Simulation summary

With r²SCAN, we obtain for alpha-TiAu a V/N of 16.9 Å^3/atom. Experiment gives TiAu (Pm-3m) a volume of 17.23 Å³/atom (diffraction).
Calculations on Fe3Al (Fm-3m) (-1.2% uniaxial strain along [111]) with HSE06 (remark: doubtful: the cells may be in different spin or electronic states, so their differences needn't come from the stated change) yield a V/N of 12.7 Å^3/atom.